DFT results

Within r2SCAN+rVV10, GdSeI in Pmmn is found to have an average volume per atom of 35.9 Å³ per atom.
Experimentally, PbO (P4/nmm) has a volume of 19.88 Å³/atom (300 K, diffraction). Within DFT-HSE06, PbO in P4/nmm is found to have an average volume per atom of 22.3 Å³ per atom.
Within DFT-r2SCAN, Ce2SnO2 in I4/mmm is found to have an average volume per atom of 21.5 Å³ per atom.
LuSeBr in Pmmn was studied in optB86b-vdW, where its average volume per atom equals 29.1 Å³ per atom.
ZnMnCl4 in Cmcm was studied in r2SCAN+U+rVV10, where its average volume per atom equals 22.6 Å³ per atom.
As measured, InAs (F-43m) has a volume of 27.79 Å³/atom (diffraction). zinc blende InAs was studied in DFT-r2SCAN, where its average volume per atom equals 28.5 Å³ per atom.
Cu4Zn in I4/m was studied in DFT-r2SCAN, where its average volume per atom equals 11.8 Å³ per atom.
Ra2Nb2O7 (radium niobium oxide) in Cmcm was studied in DFT-HSE06, where its average volume per atom equals 15.1 Å³ per atom.
Zr12Si3O32PCl in C2 (no spin) was studied in DFT-r2SCAN, where its average volume per atom equals 10.9 Å³ per atom.
MAX-phase AlCr2C was studied in DFT-PBEsol, where its average volume per atom equals 10.8 Å³ per atom.
Within DFT-r2SCAN, NiIn18Mo2O36 (nickel indium molybdenum oxide) in P1 is found to have an average volume per atom of 12.2 Å³ per atom.
Within r2SCAN+U+rVV10, SnVO4 in I41md is found to have an average volume per atom of 10.9 Å³ per atom.
As measured, PdSb2 (Pa-3) has a volume of 22.51 Å³/atom (diffraction). Within DFT-r2SCAN, pyrite-type PdSb2 is found to have an average volume per atom of 23.1 Å³ per atom.
Zn3SeS2 in Cc was studied in r2SCAN+rVV10, where its average volume per atom equals 20.3 Å³ per atom.
Measurements on Ca4IrO6 (R-3c) find a volume of 12.59 Å³/atom (293 K, diffraction). Ca4IrO6 (calcium iridium oxide) in R-3c was studied in DFT-HSE06, where its average volume per atom equals 12.8 Å³ per atom.
Within DFT-r2SCAN, YRuB2 (yttrium ruthenium boride) in Pnma is found to have an average volume per atom of 12.4 Å³ per atom.
Within r2SCAN+rVV10, NbIn31Te16Se32 in Cm is found to have an average volume per atom of 33.8 Å³ per atom.
the Ir-In compound Ir2In5 in P6_3/mmc was studied in DFT-r2SCAN, where its average volume per atom equals 20.1 Å³ per atom.
Within DFT-r2SCAN, V2Cu3Sb4 (vanadium copper antimonide) in P6_3/mmc is found to have an average volume per atom of 18.6 Å³ per atom.
Within r2SCANh, Zn16CdHg7Mg8S32 in P-42m is found to have an average volume per atom of 21.7 Å³ per atom.
In the lab, Zn3Nb (Pm-3m) shows a volume of 15.22 Å³/atom (diffraction). Within DFT-r2SCAN, L12 Zn3Nb in Pm-3m is found to have an average volume per atom of 14.8 Å³ per atom.
Within DFT-r2SCAN, Sr2SiS4 in P21/m is found to have an average volume per atom of 24.6 Å³ per atom.
Ba9Ca17VO27 (barium calcium vanadium oxide) in P3m1 was studied in r2SCAN0, where its average volume per atom equals 15.7 Å³ per atom.
YMoB3 (yttrium molybdenum boride) in P2_1/m was studied in DFT-r2SCAN, where its average volume per atom equals 11.5 Å³ per atom.
Measurements on BiO2 (C2/c) find a volume of 13.98 Å³/atom (diffraction). Within DFT-HSE06, BiO2 (bismuth oxide) in C2/c (no spin) is found to have an average volume per atom of 14.9 Å³ per atom.
LaMgI5 (lanthanum magnesium iodide) in Cmcm was studied in r2SCAN+rVV10, where its average volume per atom equals 37.9 Å³ per atom.
Within DFT-PBEsol, ZrNiIr in Imma is found to have an average volume per atom of 15.0 Å³ per atom.
InV2O6 (indium vanadium oxide) in C2/m was studied in r2SCAN+rVV10, where its average volume per atom equals 11.3 Å³ per atom.
Measurements on AgSbTe2 (P4/mmm) find a volume of 27.91 Å³/atom (293 K, diffraction). Within DFT-PBEsol, AgSbTe2 in R-3m is found to have an average volume per atom of 26.9 Å³ per atom.
Experiment gives Sr5Au2O8 (F222) a volume of 14.97 Å³/atom (diffraction). Sr5Au2O8 (strontium gold oxide) in I4/mmm was studied in DFT-r2SCAN, where its average volume per atom equals 15.1 Å³ per atom.
Within r2SCAN+rVV10, ordered Hg0.2Cd0.8Se in R3m is found to have an average volume per atom of 28.5 Å³ per atom.
the W-Rh compound WRh7 in C2/m was studied in DFT-r2SCAN, where its average volume per atom equals 13.9 Å³ per atom.